Simulation summary

CaBiPO6 (P312); GGA-PBEsol (remark: doubtful); hole mass (harmonic mean over directions) 3.890 m_e
Hg2Se5Sn2Zn (I-4m2, no. 119); r²SCAN; hole mass (harmonic mean over directions) 1.792 m_e
S3Zr (P21/m, no. 11); r2SCAN+rVV10; hole mass (harmonic mean over directions) 0.722 m_e; vs experiment: hole mass = 0.49 m_e (along a, nano-ARPES)
AlAs3Ga4Sb2 (Imm2, no. 44), at a pressure of 1 GPa; r²SCAN; hole mass (harmonic mean over directions) 0.122 m_e
Ge3S2Sn2Te3 (R3m, no. 160); GGA-PBEsol (remark: doubtful: the gap is so narrow that the bands may be inverted); hole mass (harmonic mean over directions) 0.444 m_e
BaCs2Te4Zn2 (C2/m, no. 12); BEEF-vdW (remark: doubtful); hole mass (harmonic mean over directions) 0.753 m_e
Ga5InSe3Te3 (Cm, no. 8), +1% equibiaxial strain in (001), other strain components zero; vdW-DF-cx; hole mass (harmonic mean over directions) 0.406 m_e
O11Sb4Ta2 (P-1, no. 2), +3% (001) biaxial strain; GGA-PBEsol; hole mass (harmonic mean over directions) 2.510 m_e; energy relative to the unstrained cell 11.79 meV/atom; mean in-plane stress, positive in tension 4.010 GPa
S2Se2SnZr (P-4, no. 81), +2.4% equibiaxial strain in (110), other strain components zero; r²SCAN (remark: doubtful); hole mass (harmonic mean over directions) 2.581 m_e
β-tridymite O2Si, sheared by +0.75% between the [11-20] and [0001] axes; r²SCAN (remark: doubtful); hole mass (harmonic mean over directions) 1.471 m_e
ordered Zr0.75Ti0.25O2 (P-43m, no. 215), +1.2% (001) biaxial strain; MN15-L (remark: doubtful); hole mass (harmonic mean over directions) 2.532 m_e
GeBrF3 (Cmc21), at 3 GPa; r2SCAN+rVV10 (remark: doubtful); hole mass (harmonic mean over directions) 2.030 m_e